Calculated properties

compound	symmetry	case	theory	result	experimental value
MnP-type iron monophosphide	#62	(001) plane strained biaxially by +4.5%	DFT-r2SCAN	largest local spin magnetic moment μ_spin 1.517 Bohr magnetons; energy relative to the unstrained structure 42.17 meV atom⁻¹; mean in-plane stress σ∥ (positive = tensile) 11.69 GPa	unstrained FeP (MnP-type orthorhombic, helimagnetic, Pnma): ordered moment 0.37 μB (for Fe, neutron diffraction)
sodium chromite (NaCrO2)	#12	P = 4.5 GPa	MS2	largest local spin magnetic moment μ_spin 2.767 Bohr magnetons	-